DFT results

The (110) surface plane of VW2B4 (Immm, #71) was studied in DFT (r2SCAN), where its specific surface energy equals 2.43 J/m^2.

Within r2SCAN+rVV10, Al2TeSe4 (I4/m, #87) is found to have a bulk modulus B0 of 27 GPa.

Within Boltzmann equation in the hybrid HSE06, Er2Si2O7 (C2/m) (temperature: 300) is found to have a mean phonon thermal conductivity at 300 K from Boltzmann transport with the HSE06 hybrid functional of 9.39 W/(m·K), a smallest eigenvalue of κ_lat (HSE06, phonon BTE, T = 300 K) of 7.28 W/(m·K), an anisotropy factor κ_lat(max)/κ_lat(min) at T = 300 K from the BTE with the HSE06 hybrid functional of 1.59, an average phonon broadening relative to mode frequency at 300 K from the BTE with the HSE06 hybrid functional of 1.60 % and a coherence fraction κC/κL at 300 K (HSE06, BTE) of 2.40 %. In experiments on it, the thermal conductivity is 4.6 W/(m K) (polycrystal, 295 K, steady-state thermoreflectance).

V4SiN3 (Cmcm, #63) was studied in DFT (r2SCAN), where its current spin polarisation (positive for majority spin) equals 0.00 %, its minimum directional plasma frequency equals 1.68 eV, its largest principal value of the plasma frequency tensor equals 2.31 eV, its ρλ product equals 22.1 10⁻¹⁶ Ω m², its minimum ρλ over the transport axes equals 17.3 10⁻¹⁶ Ω m² and its resistivity times electron mean free path along the axis where the product is largest equals 31.1 10⁻¹⁶ Ω m².

Within r2SCAN+rVV10, LiSr3SbO6 (R-3c) is found to have a calculated density of 5.28 g/cc, an energy relative to the most stable decomposition products of -57 meV per atom and an atomisation energy per atom of 5.14 eV atom⁻¹.

Within r2SCAN+U, LiVSiO4 (Pnma, #62) is found to have a G of 78 GPa and a modulus of elasticity of 197 GPa.

The (100) surface plane of RaMo3O10 (P21/c, #14) was studied in DFT (r2SCAN), where its ionization energy equals 7.49 eV.

MgSn2O3 (Cmcm, #63) was studied in HSE06+D3, where its volume equals 15.3 A^3/atom.

The (100) surface plane of SrAl4O7 (C2/c, #15) was studied in r2SCAN+rVV10 (remark: perhaps lowered by a distortion), where its specific surface energy equals 1.36 J/m^2.

SrOsO3 (Pnma) was studied in DFT (r2SCAN), where its formation energy equals -1.94 eV atom⁻¹.

The (011) surface plane of SrP3 (C2/m, #12) was studied in DFT (r2SCAN), where its specific surface energy equals 0.64 J/m^2.

The (011) surface plane of GeH3Cl (Cmc21, #36) was studied in r2SCAN+rVV10, where its specific surface energy equals 0.17 J/m^2.

ZnInGaSe4 (I-4, #82) was studied in r2SCANh, where its computed bandgap equals 2.28 eV.

Within r2SCAN+U, BaGd2NiO5 (Immm, #71) is found to have a bulk modulus B0 of 139 GPa.

Within hybrid DFT (HSE06), Zn5Se4S (R3m) is found to have a volume of 22.5 A^3/atom.

Within r2SCAN+rVV10, MgCd4TeS4 (I-4, #82) is found to have a formation energy of -0.88 eV atom⁻¹.

The (10-11) surface plane of MnCo3Si4 (R3, #146) was studied in DFT (r2SCAN), where its specific surface energy equals 1.94 J/m^2.

Li2Cu3 (P-1, #2) was studied in DFT (r2SCAN), where its ωp,mid/ωp,max (principal values) equals 0.92, its solar absorptivity of a planar surface equals 25 %, its localized surface plasmon resonance quality factor −ε1/ε2 at 1064 nm equals 1.60, its R(1064 nm) equals 84 % and its reflectivity difference ΔR between polarisations at λ = 1064 nm equals 19 points.

Within DFT (r2SCAN), Y3Zr2Sb3 (P4/mmm) is found to have a calculated density of 6.31 g/cc, an energy relative to the most stable decomposition products of 40 meV per atom, an atomisation energy per atom of 4.94 eV atom⁻¹ and a density of states at the Fermi level of 0.58 per eV per atom.

Within PBEsol+U+V (U and V by linear response), TiNb3S6 (P6322, #182) (element: Ti) is found to have a maximum atomic moment m_max within PBEsol+U+V of 0.87 Bohr magnetons.

Within a photodiode's simulation (drift-diffusion, with HSE06's gap and AMSET on r2SCAN's bands), BaTe4O9 (C2/c, #15) is found to have a photodiode cut-off frequency of 0.93 GHz, a bandwidth-efficiency product (BEP) of 0.93 GHz, a saturation photocurrent per unit area of 127.5 A/cm² and a quantum efficiency at a wavelength of 193 nm of 100 %.

Ti2NbBi (P4/mmm, #123) was studied in r2SCAN+rVV10, where its volume equals 18.7 A^3/atom.

Within DFT (r2SCAN), BaMg2Ga2N4 (P4/m) (temperature: 300, grain: 20) is found to have a c-axis lattice thermal conductivity at 300 K from the Boltzmann transport equation with r2SCAN of 12.32 W/(m·K).

2H-LiNbS2 was studied in hybrid DFT (HSE06), where its computed minimum direct band gap equals 1.99 eV.

La3SnS6 (Cm, #8) was studied in r2SCAN+rVV10, where its formation energy equals -1.98 eV atom⁻¹.

NiSbAs (Pmn21, #31) was studied in r2SCAN+rVV10, where its calculated density equals 7.69 g/cc, its energy relative to the most stable decomposition products equals 10 meV per atom, its atomisation energy per atom equals 3.83 eV atom⁻¹ and its density of states at the Fermi level equals 0.42 per eV per atom.

Within DFT (r2SCAN), Fe6Ga2C (P4/mmm, #123) is found to have a bulk modulus B0 of 156 GPa.

Within the Boltzmann equation for a metal (on r2SCAN's electron-phonon coupling, with PBEsol's spin-orbit correction), TaNb (Cmmm, #65) is found to have an electron mean free path λ at 300 K (r2SCAN, with any SOC correction) of 2.6 nm, an intrinsic (phonon-limited) resistivity ρe-ph at T = 300 K (r²SCAN plus SOC correction, if any) of 19.03 μΩ·cm, a ρ(300 K) for 8 nm × 8 nm wire (r2SCAN, SOC-corrected where applicable) of 23.5 μΩ·cm, an electron transport relaxation time τtr at 300 K (Drude model, r2SCAN, incl. any SOC correction) of 3.6 fs, a ratio of the resistivity along the least conductive direction to that along the most conductive of 1.06 and a phonon-limited resistivity along the most conductive direction at 300 K of 18.32 μΩ·cm.

Within r2SCAN+rVV10, BiCuP2Se6 (R-3, #148) is found to have a calculated density of 5.33 g/cc, an energy relative to the most stable decomposition products of 5 meV per atom and an atomisation energy per atom of 3.22 eV atom⁻¹.

Sr3AlO4F (I4/mcm) was studied in DFT (r2SCAN), where its magnetic moment per atom equals 0.00 μ_B/atom.

La2Rh (Pnma, #62) (spin-orbit: if heavy) was studied in r2SCAN with the coupling to phonons, where its γ (r2SCAN, with SOC correction if any) equals 10.15 mJ/(mol K²).

Ga4GeSb2Te (I-42m, #121) was studied in Boltzmann equation in r2SCAN+rVV10, where its coherence fraction κC/(κP + κC) at 300 K from r2SCAN BTE calculations equals 0.82 %, its anisotropy factor κ_lat(max)/κ_lat(min) at T = 300 K from the BTE with the r2SCAN meta-GGA equals 1.13, its worst-direction phonon thermal conductivity kph at 300 K (Boltzmann transport, r2SCAN) equals 12.35 W/(m·K), its r2SCAN Boltzmann-equation mean phonon linewidth relative to frequency at 300 K equals 0.76 %, its orientation-averaged phonon thermal conductivity at 300 K from r²SCAN Boltzmann transport calculations equals 13.46 W/(m·K) and its direction-averaged lattice thermal conductivity κL for 20 nm grains at 300 K from dispersion-corrected r2SCAN equals 2.89 W/(m·K).